Simulation summary

1. perfluoropentacene (C22F14) (P21/c), -2% biaxial strain in the (010) plane: PET-MAD-S 1.6+D3(BJ) (machine-learned potential) volume per atom 10.8 Å^3/atom [experiment: unstrained C22F14 (P21/c): volume = 11.07 Å³/atom (173 K, diffraction)]
2. C12H14Ru (P212121), at 4.5 GPa: HSE06+D3(BJ) (remark: doubtful: the cell isn't fully relaxed) volume per atom 7.0 Å^3/atom [experiment: C12H14Ru (P212121) at ambient pressure: volume = 8.68 Å³/atom (100 K, diffraction)]
3. PbInIO6 (P312): MACE-MPA-0 (machine-learned potential) volume per atom 15.7 Å^3/atom
4. ScTe2 (Immm): DFT (PBEsol) volume per atom 25.9 Å^3/atom
5. AgCu5Se (P4/mmm): HISS volume per atom 14.8 Å^3/atom
6. Zr4SeS5Te2 (P1): rVV10 volume per atom 25.9 Å^3/atom
7. SbGaO3 (Cm): OFR2 volume per atom 12.9 Å^3/atom
8. IrFe4Ti (F-43m), +1.2% uniaxial strain along [001]: MACE-MPA-0 (machine-learned potential) volume per atom 12.9 Å^3/atom
9. CoRu7 (Fm-3m): DFT (PBEsol) volume per atom 13.0 Å^3/atom
10. Mo4W5 (I4/mmm), +3% uniaxial strain along [110]: r2SCAN meta-GGA volume per atom 16.1 Å^3/atom
11. PtCo3Fe3Mn (Pmm2): BEEF-vdW volume per atom 12.4 Å^3/atom
12. Si2H4O2SSe (Pc), at 3 GPa: r2SCAN+D3(BJ) volume per atom 12.3 Å^3/atom
13. ordered Ge0.375Sn0.375Si0.25 (Cm): r2SCAN meta-GGA volume per atom 26.2 Å^3/atom
14. ordered Cd0.4Zn0.6S0.4Se0.6 (Imm2): PET-OMat-S (machine-learned potential) volume per atom 24.5 Å^3/atom
15. Ni3CuHf4Ge8 (I-42m): PET-OMat-S (machine-learned potential) volume per atom 16.1 Å^3/atom
16. MoDyO4 (I41/amd): DFT (PBEsol) volume per atom 14.4 Å^3/atom
17. ordered TiRhAs0.25P0.75 (P-43m): HSE06 hybrid DFT volume per atom 15.7 Å^3/atom
18. C14H10N4O4 (P-1), at 1 GPa: HSE06+D3 volume per atom 9.8 Å^3/atom [experiment: C14H10N4O4 (P-1) at ambient pressure: volume = 10.53 Å³/atom (298 K, diffraction)]
19. HfNb5VN7 (I4mm): DFT (PBEsol) volume per atom 10.4 Å^3/atom
20. Ti3CrC4 (R-3m): DFT (PBEsol) volume per atom 9.4 Å^3/atom
21. Cu2C3S3 (P-1), at 3 GPa: r2SCAN meta-GGA volume per atom 13.9 Å^3/atom
22. ordered Sn0.4Si0.2Ge0.4 (R3m), +2.4% biaxial strain in the (0001) plane: revTPSS volume per atom 28.0 Å^3/atom
23. Al2Cr5CN2 (R-3m), no spin: r2SCAN meta-GGA volume per atom 10.4 Å^3/atom
24. Cu2SrSe4 (I41/a), +1.2% biaxial strain in the (001) plane: DFT (PBEsol) volume per atom 24.1 Å^3/atom
25. WIrO4 (I41md): r2SCAN meta-GGA volume per atom 11.2 Å^3/atom
26. C3BrN (P21/m), at 4 GPa: r2SCAN+D3(BJ) volume per atom 15.0 Å^3/atom
27. Au2Rh2Ca4CN (I4/mmm): MACE-MPA-0 (machine-learned potential) volume per atom 19.8 Å^3/atom
28. Ba8Sn3GeP8 (P1), -2.4% biaxial strain in the (001) plane: r2SCAN meta-GGA volume per atom 30.6 Å^3/atom
29. Pb2SnSTe2 (I4/mmm): HSE06 hybrid DFT volume per atom 31.5 Å^3/atom
30. TaZr4C5 (I4/m): r2SCAN+SOC volume per atom 12.6 Å^3/atom
31. PbSi4C3Ge2 (Imm2): DFT-LDA volume per atom 15.9 Å^3/atom
32. AlCu2 (I4/mmm): SOGGA11 volume per atom 13.4 Å^3/atom